{"formula": "BaSr3O3", "sg": "Imm2", "case": "+1% biaxial strain in the (001) plane", "xc": "BEEF-vdW", "theoretical smallest direct gap [eV]": 0.357}
{"formula": "Al4GeO4", "sg": "Cmc21, No. 36", "xc": "LDA", "theoretical smallest direct gap [eV]": 2.342}
{"formula": "Li5HF4", "sg": "R-3m, No. 166", "case": "biaxial ε∥ = +4.5%, (0001) plane", "xc": "GGA-PBEsol", "theoretical smallest direct gap [eV]": 5.472}
{"formula": "C3HITe3", "sg": "P21/c, No. 14", "case": "at 4 GPa", "xc": "rVV10", "theoretical smallest direct gap [eV]": 0.823}
{"formula": "Ba2HgAs2", "sg": "Cmc21", "case": "-0.8% biaxial strain in the (001) plane", "xc": "HSE", "theoretical smallest direct gap [eV]": 0.643}
{"formula": "BaLa2Nb2O9", "sg": "I4/mmm, No. 139", "xc": "HSE", "theoretical smallest direct gap [eV]": 3.183}
{"formula": "InSbSSe2", "sg": "P3m1, No. 156", "case": "-0.5% strain applied along the [11-20] axis", "xc": "M05-2X", "theoretical smallest direct gap [eV]": 2.880, "median energy of the optical transitions [eV]": 5.891}
{"formula": "AlAsSe", "sg": "P21/m", "xc": "MS2", "theoretical smallest direct gap [eV]": 1.387}
{"formula": "chalcopyrite AgAlS2", "case": "biaxial ε∥ = +1%, (100) plane", "experiment": "unstrained AgAlS2 (I-42d): band gap 3.13 eV (single crystal, room-temperature gap)", "xc": "HSE", "theoretical smallest direct gap [eV]": 3.157, "energy relative to the unstrained cell [meV/atom]": 0.932, "mean in-plane stress, positive in tension [GPa]": 0.715}
{"formula": "ordered Ga0.625Al0.375As", "sg": "Cm, No. 8", "case": "at 4 GPa", "xc": "TASK", "theoretical smallest direct gap [eV]": 2.069}
{"formula": "PbTeWO6", "sg": "P3, No. 143", "xc": "DD-r2SCANH", "theoretical smallest direct gap [eV]": 4.701}
{"formula": "Cu2CdHfSe4", "sg": "I-42m", "case": "+1% uniaxial strain along [001], other dimensions held", "xc": "optB88-vdW", "theoretical smallest direct gap [eV]": 0.985}
{"formula": "SnO2", "sg": "Fd-3m, No. 227", "experiment": "SnO2 (P42/mnm): band gap 3.6 eV (n-type)", "xc": "HSE", "theoretical smallest direct gap [eV]": 3.671}
{"formula": "Al2Si2O7", "sg": "Fd-3m", "case": "on the lattice of Sc2Si2O7", "xc": "HSEsol", "theoretical smallest direct gap [eV]": 4.931}
{"formula": "Y2GeBr2", "sg": "P-3m1, No. 164", "case": "using the La2GeBr2 cell parameters", "xc": "HSE06+D3(BJ)", "theoretical smallest direct gap [eV]": 1.556}
{"formula": "Zn2AlNSe2", "sg": "Cmc21", "xc": "HSE", "theoretical smallest direct gap [eV]": 2.836, "hole mass (harmonic mean over directions) [m_e]": 0.475}